Computed values

crystal  symmetry  system  method  remark  volume [Å³/atom]  lab value
Ti2CB  P-3m1  -  DFT (LDA)  -  10.4  -
ordered Sn₀.₂₅Ge₀.₇₅Te  No. 160  -  PET-MAD-S 1.6 (machine-learned potential)  -  29.7  -
MnFe₂Ni  No. 123  P = 2.5 GPa  PET-OMat-S (machine-learned potential)  doubtful: it relaxed to a cell whose proportions differ from the given one's by over 8%  10.5  -
PbHg3ZnS5  R3m  -  HSE12s+SOC  -  26.0  -
cubic GeTe  Fm-3m  -  rVV10  -  28.3  volume = 27.16 Å³/atom (diffraction)
LiO  No. 187  -  OFR2  -  8.1  LiO (P63/mmc): volume = 8.47 Å³/atom (diffraction)
PbLaNaSeTe₂  No. 63  -  DFT-PBEsol  -  30.2  -
full-Heusler TaFe2Al  Fm-3m  -  EAM (force field)  -  13.6  -
ordered Mg₀.₅Zn₀.₅Te  No. 26  +1.2% (100) biaxial strain  CHGNet 0.3.0 (machine-learned potential)  -  32.1  -
Au₂AsPO₈  No. 5  -  DFT-r2SCAN  -  14.7  -
RuN₂  No. 58  under uniaxial strain of +3% in the [001] direction  SCAN  -  9.1  -
ordered AlSi₀.₂₅Ge₀.₇₅P  No. 8  -  rMS-RPBEl  doubtful: the cell isn't fully relaxed  21.5  -
YFeSi₂  No. 12  -  DFT-PBEsol  -  15.9  -
ordered Si₀.₅Ge₀.₅  No. 156  P = 6 GPa  PET-OMAD-S (machine-learned potential)  -  19.8  -
Ga₂Al₄P₃Bi₃  No. 115  -  DFT-PBEsol  -  25.5  -
CdTa₂O₆  No. 12  -  PET-OMAD-S (machine-learned potential)  -  13.3  -
CsInSe₂  No. 119  -  DFT-PBEsol  -  31.9  -
ordered Hf₀.₅Zr₀.₅Se₂  No. 12  -  r2SCAN+rVV10  -  25.4  -
orthorhombic HgO  -  +2% (001) biaxial strain  rVV10  -  17.4  unstrained HgO (Pnma): volume = 16.07 Å³/atom (diffraction)
Mo₂PtCu  No. 25  -  DFT (LDA)  -  14.0  -
Ca₂ScAuO₆  No. 225  -  DFT-HSE06  -  12.4  -
Cr₂Ga  No. 139  -  DFT-HSE06  -  12.2  -
orthorhombic CaTiO₃  No. 62  -  DFT-HSE06  -  11.1  volume = 11.18 Å³/atom (298 K, diffraction)
TiRhIr₂Al₈  No. 123  -  PET-OMat-S (machine-learned potential)  -  17.9  -